First-principles data

formula, symmetry, case, experimental value, theory, remark, result
GeSe, Pnnm, (110) surface, "GeSe (orthorhombic layered, Pnma): ionisation energy = 5.48 eV (XPS)", r2SCAN+D4, -, ionization potential 4.60 eV
ScZr5N6(1 3 1) slab, #12, -, -, r2SCAN, -, surface energy 1.59 J/m²
K2CN2, C2/m, -, -, r2SCAN+rVV10, -, bulk modulus 37 GPa
WSiO5, #15, -, -, HSE06, -, calculated band gap 3.86 eV
Lu16Pt7Ge8, #6, -, -, r2SCAN, -, volume 21.9 Å³ per atom
NaMg14GaS16, #139, -, -, HSE06, -, net moment 0.00 μB per atom
Mo4Cr4Tc4Si23, #1, -, -, "a learned potential, on a structure that the potential relaxed and DFT didn't", -, "volume by a learned potential, on a structure that it relaxed and DFT didn't 12.81 Å³ per atom; formation energy by a learned potential, on a structure that it relaxed and DFT didn't -0.383 eV per atom; energy above rivals by a learned potential, on a structure that it relaxed and DFT didn't 48 meV per atom"
HfZr7Si10Se2, #38, -, -, r2SCAN, -, shear modulus 92 GPa; Young's modulus 223 GPa
TiV2Tc2, #123, -, -, r2SCAN, -, shear modulus 104 GPa; Young's modulus 271 GPa
Hf3Pt2CuInGe2, #156, -, -, r2SCAN, -, bulk modulus 144 GPa
Li2Ni31O32, Cmmm, -, -, r2SCAN+U, -, largest atomic moment 1.67 μB; magnetisation 0.04 T; lead of parallel spins over the best other order -104 meV per magnetic atom
CsBaSrLaMg4Be4Al8N16, I-4, -, -, r2SCAN, -, volume 11.7 Å³ per atom
Ta2NbCo3Si3(1 1 0) slab, #62, non-spin-polarized, -, r2SCAN, -, work function 4.54 eV
MnCr3O6, #4, -, -, r2SCAN+U, the magnetic order is undecided, largest atomic moment 3.36 μB; magnetisation 0.12 T; lead of parallel spins over the best other order -31 meV per magnetic atom
Ca2PaN3, #12, -, -, r2SCAN, -, bulk modulus 131 GPa
RbKSi2, #142, -, -, HSE06, -, calculated band gap 1.76 eV
W2Te3Se, #6, -, -, r2SCAN+rVV10, -, net moment 0.00 μB per atom
YPt8, #139, -, -, r2SCAN, -, shear modulus 76 GPa; Young's modulus 204 GPa
Ba6Lu3Cu4InO10Se4(1 1 -1) slab, #8, -, -, r2SCAN, -, surface energy 0.77 J/m²
Ca5Mn2N6, #6, -, -, HSE06, -, calculated band gap 1.76 eV
BaReO3(10-10) slab, #194, -, -, r2SCAN, -, surface energy 1.27 J/m²
Hf3C2(1 0 2) slab, #70, -, -, r2SCAN, -, surface energy 2.42 J/m²
ZrCoAl5, #123, -, -, r2SCAN, -, volume 15.9 Å³ per atom
Na3Al(HPO4)(PO4)(OH), #12, -, -, r2SCAN, -, shear modulus 35 GPa; Young's modulus 90 GPa
SrHf4N6, #63, -, -, r2SCAN+rVV10, -, energy of formation -1.90 eV per atom
Cd9Zn2InPTe11(10-10) slab, #156, -, -, r2SCAN, -, surface energy 0.38 J/m²
W2ReGa(0 0 1) slab, #129, -, -, r2SCAN, -, work function 3.56 eV
SnIrI5, #4, -, -, r2SCAN, -, bulk modulus 7 GPa
Ca3Al2Ge3O12, Ia-3d, -, "optical gap = 6.0 eV (garnet, approximate, absorption edge near 210 nm, diffuse reflectance)", HSE06, -, calculated band gap 5.68 eV
AuPaO4, #140, -, -, r2SCAN, -, density 10.65 g/cm³; energy above competing phases 42 meV/atom; cohesive energy 5.75 eV/atom
HfSiS, #129, -, volume = 16.52 Å³/atom (diffraction), r2SCAN, -, volume 16.6 Å³ per atom
cubic ZnTe, -, hydrogen at an interstitial site, -, the study of a defect in HSE06 (with r2SCAN's lattice and size correction), -, "defect's donor level by HSE06, below the conduction-band bottom 1.03 eV; defect's acceptor level by HSE06, above the valence-band top 1.20 eV; defect's deepest level by HSE06, from the nearer band edge 1.03 eV; formation energy of interstitial H⁺ at the valence-band top, from H2 gas, by HSE06 1.18 eV"